| Crystal | Space group | Case | Method | Remark | Result | experiment |
|---|---|---|---|---|---|---|
| LiCo$_{3}$Fe$_{3}$Ge$_{4}$ | R3m, no. 160 | - | PET-OMat-S (machine-learned potential) | - | isotropic shear modulus μ (Hill approximation) 69.47 GPa; Young's modulus (Voigt–Reuss–Hill average) 178.4 GPa; elastic constant C$_{11}$ 252.3 GPa; elastic constant C$_{12}$ 98.88 GPa; elastic constant C$_{13}$ 68.05 GPa; elastic constant C$_{33}$ 265.9 GPa | - |
| GeSi$_{5}$C$_{6}$ | P3m1, no. 156 | - | PET-MAD-S 1.6 (machine-learned potential) | - | formation energy -0.22 eV atom⁻¹ | - |
| GeHgTe$_{2}$ | R$\bar{3}$m, no. 166 | - | GGA-PBE | - | elastic constant C$_{13}$ 37.64 GPa; elastic constant C$_{33}$ 70.47 GPa; elastic constant C$_{44}$ 19.06 GPa; ν$_{H}$ 0.326; speed of sound (longitudinal, polycrystalline) 3.080 km/s; shear sound speed (polycrystalline) 1.566 km/s | - |
| CsCl-type IrGa | - | - | GGA-PBE | doubtful: differences from other cells or methods may come from unequal k-meshes, smearings or other settings | speed of sound (longitudinal, polycrystalline) 4.348 km/s; shear sound speed (polycrystalline) 1.853 km/s; Debye temperature from elastic constants 256.9 K | - |
| Ge$_{3}$C | P$\bar{4}$m2, no. 115 | - | GGA-PBEsol | without LO-TO splitting | maximum zone-center phonon frequency (no LO-TO splitting) 551 cm⁻¹ | - |
| EuGa$_{4}$Al$_{8}$ | I4/mmm, no. 139 | - | PBE+U | - | maximum local spin moment 6.730 μB | - |
| ordered Na$_{0.5}$Li$_{0.5}$BiO$_{3}$ | R3, no. 146 | - | GGA-PBEsol | - | density 7.151 g/cm^3; average nearest-neighbor distance 2.116 Å; unit-cell edge length a 5.530 Å; c lattice constant 14.31 Å; avg. NN distance at the Bi site (6 neighbors) 2.134 Å | - |
| HfVN$_{2}$ | P4/mmm, no. 123 | ferromagnetic order | r²SCAN | doubtful | formation energy -1.65 eV atom⁻¹ | - |
| ordered W$_{0.125}$Mo$_{0.875}$ | P2/m, no. 10 | - | GGA-PBEsol | - | unit-cell edge length a 2.716 Å; length of lattice vector b 8.867 Å; c lattice constant 5.197 Å; density 11.53 g/cm^3; average nearest-neighbor distance 2.712 Å; angle β between the conventional lattice vectors a and c 100.0 ° | - |
| YBa$_{2}$Cu$_{3}$O$_{7}$ | Pmmm, no. 47 | (001)-plane biaxial strain: -1% | r2SCAN+D3(BJ) | - | average DOS within approximately ±0.4 eV of the Fermi level 0.232 states/eV per atom | - |
| InGaO$_{3}$ | R3c, no. 161 | (11$\bar{2}$0)-plane biaxial strain: -1.5% | GGA-PBEsol | - | computed bandgap energy 1.48 eV | unstrained InGaO3 (β-Ga2O3 type, C2/m): band gap = 3.3 eV (approximate) |
| ZnIn$_{2}$SnO$_{6}$ | P$\bar{6}$m2, no. 187 | P = 1.5 GPa | PET-OMAD-S (machine-learned potential) | - | V/N 12.5 Å³ per atom | - |
| hcp gold | - | - | LDA | without LO-TO splitting | maximum zone-center phonon frequency (no LO-TO splitting) 169 cm⁻¹ | - |
| CoFe | Pm-3m | -2% uniaxial strain along [111] | EAM (force field) | - | V/N 11.2 Å³ per atom | unstrained CoFe (Pm-3m): volume = 11.66 Å³/atom (diffraction) |
| SbGa$_{3}$N$_{2}$AsP | Cm, no. 8 | - | GGA-PBE | - | computed bandgap energy 0.00 eV | - |
| zirconium monocarbide | P6$_{3}$/mmc, no. 194 | - | GGA-PBE | - | density 6.207 g/cm^3; average nearest-neighbor distance 2.403 Å; unit-cell edge length a 3.303 Å; c lattice constant 5.845 Å; avg. NN distance at the Zr site (6 neighbors) 2.403 Å | ZrC (cubic, Fm-3m): density = 6.56 g/cm³ (theoretical) |
| BC8 germanium | - | - | PET-MAD-S 1.6 (machine-learned potential) | - | V/N 21.2 Å³ per atom | Ge (Fd-3m): volume = 22.63 Å³/atom (298 K, diffraction) |
| ordered Cd$_{0.5}$Zn$_{0.5}$Te | R3m, no. 160 | (0001)-plane biaxial strain: -2.25% | r²SCAN | - | computed direct gap E$_{g}$,dir 1.435 eV | - |
| SrAl2ZrO6 | R32 | - | SevenNet-l3i5 (machine-learned potential) | - | V/N 10.5 Å³ per atom | - |
| perovskite BaZrS3 | Pnma | +1% biaxial strain in the (100) plane | r²SCAN | doubtful | orientationally averaged electronic relative permittivity ε$_{r}$,∞ 6.619; static refractive index n(0) averaged over directions 2.573 | - |
| ilmenite sodium niobium oxide | - | -2% uniaxial strain parallel to [11$\bar{2}$0] | optB86b-vdW | - | computed bandgap energy 4.00 eV | unstrained NaNbO3 (Pbcm): band gap = 3.4 eV (approximate typical value) |
| zirconium molybdate | - | freestanding sheet, +2% equibiaxial in-plane strain | LAK | - | ionisation energy 9.13 eV | - |
| TlI | - | sheet | PBE0@PBE | - | ionisation energy 6.13 eV | - |
| tetragonal zirconium dioxide | - | -2.25% uniaxial strain parallel to [110] | PET-MAD-S 1.6 (machine-learned potential) | - | E$_{strained}$ − E$_{unstrained}$ 7.410 meV per atom; applied uniaxial stress (σ > 0 for tension) -9.367 GPa | - |
| PdCo$_{2}$ | P$\bar{3}$m1, no. 164 | - | GGA-PBEsol | - | magnetic moment 1.23 Bohr magnetons per atom | - |
| Hf$_{2}$NbVN$_{4}$ | C2/m, no. 12 | +0.8% uniaxial strain parallel to [010] | GGA-PBEsol | - | unit-cell edge length a 10.13 Å; length of lattice vector b 3.142 Å; c lattice constant 5.384 Å; density 10.96 g/cm^3; average nearest-neighbor distance 2.163 Å; minimum distance from N to its nearest neighbors 2.153 Å | - |
| WVSe$_{3}$Te | P3m1, no. 156 | - | rev-vdW-DF2 | - | formation energy -0.49 eV atom⁻¹ | - |
| LiZrPt2 | Fm-3m | at 6 GPa | GGA-PBEsol | - | average DOS within approximately ±0.2 eV of the Fermi level 0.463 states/eV per atom; mean magnitude of the group velocity on the Fermi surface 7.611 10⁵ m/s | - |
| ScPb2TaO6 | Amm2 | +2% biaxial strain in the (001) plane | GGA-PBE | - | unit-cell edge length a 8.334 Å; length of lattice vector b 5.964 Å; c lattice constant 5.868 Å; density 8.384 g/cm^3; average nearest-neighbor distance 2.056 Å; minimum distance from Pb to its nearest neighbors 2.395 Å | - |
| cubic indium(III) nitride | - | - | AM05 | - | ΔE relative to the WZ phase 10.32 meV per atom | - |
| Sr2ZrSnO6 | P4/mcc | - | SevenNet-l3i5 (machine-learned potential) | - | formation energy -2.73 eV atom⁻¹ | - |
| wurtzite AlAs | P63mc | on the lattice of GaAs | LDA | - | computed bandgap energy 1.64 eV | unstrained AlAs (zinc blende, F-43m): band gap = 2.2 eV (300 K) |